With rev-vdW-DF2, we obtain for WTiS2Te2 (P-6m2) an electronic density of states near the Fermi level (within about 0.2 eV) of 0.649 states/eV per atom.
Calculations on WC-type hafnium monosulfide with DFT-LDA yield a single-crystal elastic constant C44 of 168.9 GPa, a Hill-averaged Poisson ratio of 0.250, a speed of sound (longitudinal, polycrystalline) of 5.523 km/s, a polycrystalline shear wave velocity of 3.188 km/s and an elastic Debye temperature θD of 415.8 K.
With rev-vdW-DF2, we obtain for hcp zinc metal (P63/mmc) a V/N of 14.6 Å³/atom. As measured, it has a volume of 15.21 Å³/atom (diffraction).
With DFT-LDA, we obtain for VGeSi (F222) (+2.4% biaxial strain in the (010) plane, other dimensions held) an electronic density of states near the Fermi level (within about 0.2 eV) of 0.675 states/eV per atom, a ΔE vs. the undeformed cell of 21.39 meV per atom and a ⟨σ∥⟩ (tension positive) of 10.08 GPa.
Calculations on Al8P2N3Sb3 (P3m1) with r2SCAN meta-GGA yield a crystallographic density Dx of 3.887 g/cm³, a nearest-neighbor distance averaged over all atoms of 2.230 Å, a lattice parameter a of 3.526 Å, a unit-cell edge length c of 27.18 Å and a mean bond length between the N site and its 4 nearest neighbours of 2.022 Å.
Calculations on NiCuAl2 (P4/mmm) (+1% uniaxial strain along [001]) with DFT (PBEsol) (remark: without LO-TO splitting) yield a top zone-centre optical mode of 350 cm-1.
Calculations on Cu3Au-type AuAg3 with r2SCAN meta-GGA (remark: doubtful: it includes the strain energy of another functional's geometry) yield a relative total energy (R-3m phase taken as zero) of -26.24 meV per atom.
Calculations on PrCrS3 (Pm-3m) with DFT (PBEsol) yield a magnetization M of 0.00 μB per atom.